PBEsol predicts that ordered Zr0.5Ti0.5O2 (space group P2/c) has a formation energy per atom of -3.32 eV per atom. Measurements on ZrTiO4 (alloy, Pbcn) find a formation enthalpy of -2024 kJ/mol (298 K, oxide-melt solution calorimetry).
LDA predicts that 1T-platinum diselenide (space group P-3m1) (remark: doubtful: it includes the strain energy of another functional's geometry) has a formation energy per atom of -0.41 eV per atom.
revPBE predicts that Cs4SnPb3I12 (space group Pm) (remark: doubtful: it includes the strain energy of another functional's geometry) has a formation energy per atom of -1.08 eV per atom.
PBEsol predicts that RbK2TaO8 (space group I-4) has a formation energy per atom of -1.52 eV per atom.
PBE predicts that Cd2Zn2SSe3 (space group Pm) has a formation energy per atom of -0.67 eV per atom.
PBEsol gives MgTiSnO5 (space group Cmc21) (remark: doubtful: it includes the strain energy of another functional's geometry) a formation energy per atom of -2.52 eV per atom.
LDA gives ordered NiGe0.5Si0.5 (space group P21/m) (remark: doubtful: it includes the strain energy of another functional's geometry) a formation energy per atom of -0.47 eV per atom.
SevenNet-0 (machine-learned potential) predicts that cubic zirconium pyrophosphate (space group Pa-3) has a formation energy per atom of -2.67 eV per atom.
revTPSS gives SnSi5Ge6 (space group P3m1) a formation energy per atom of 0.05 eV per atom.
LDA gives GeCSi10 (space group Cm) a formation energy per atom of 0.10 eV per atom.
PBE predicts that ordered Ge0.25Sn0.75O2 (space group Pmmm) has a formation energy per atom of -1.59 eV per atom.
r2SCAN gives Ti3TaAl8 (space group Cm) (remark: doubtful: it includes the strain energy of another functional's geometry) a formation energy per atom of -0.44 eV per atom.
PBEsol predicts that Hf3Ge3N4O6 (space group Amm2) has a formation energy per atom of -1.72 eV per atom.
LDA predicts that InAl3O6 (space group R3) has a formation energy per atom of -3.06 eV per atom.
PBEsol gives CoNiSi4 (space group R-3m) (remark: doubtful: it includes the strain energy of another functional's geometry) a formation energy per atom of -0.55 eV per atom.
PBEsol predicts that ordered Zr0.5Ti0.5Si (space group P21/m) has a formation energy per atom of -0.91 eV per atom.